Computed values

K3Rb3H4F2 (space group C2); HSE06; computed minimum direct band gap 4.778 eV; directionally averaged hole effective mass (harmonic mean) 1.524 m_e
SnIrMnTi (space group F-43m); PBE0; computed minimum direct band gap 2.521 eV
hexagonal delafossite CuYO2, -3% (0001) biaxial strain; evGW0@r2SCAN; computed minimum direct band gap 4.397 eV; median optical transition energy 8.921 eV
ordered BCl0.5Br2.5 (space group Pm), P = 4 GPa; LDA; computed minimum direct band gap 3.394 eV
Al5InAs5Sb (space group Cm); DD-r2SCANH; computed minimum direct band gap 1.861 eV
YSeCl (space group Pmmn), in the unit cell of YSCl; HSE06+D3; computed minimum direct band gap 3.043 eV
C4H10N2O4 (space group P212121), P = 8 GPa; DD-r2SCANH; computed minimum direct band gap 8.790 eV [measured: C4H10N2O4 (P212121) at ambient pressure: optical gap 5.1 eV (single crystal, UV-vis absorbance and diffuse reflectance edge)]
In2MgSe2Te2 (space group C2), (001) plane strained biaxially by -3.6%, remaining dimensions unchanged; DD-r2SCANH; computed minimum direct band gap 2.177 eV
AgIn3P2Se2 (space group P-4m2); M06-SX; computed minimum direct band gap 1.048 eV
C12Cl8N4Se2 (space group C2/m); HSE06+D3(BJ) (remark: doubtful: a missing or small moment may come from starting with too little spin, or none); computed minimum direct band gap 0.520 eV
delafossite CuScO2 (space group R-3m), +3% (0001) biaxial strain; B1WC; computed minimum direct band gap 3.671 eV [measured: unstrained CuScO2 (3-layer polytype, R-3m): optical gap 3.88 eV (powder, UV-vis absorption spectra)]
TlRhNbLi (space group F-43m); rSCAN; computed minimum direct band gap 1.084 eV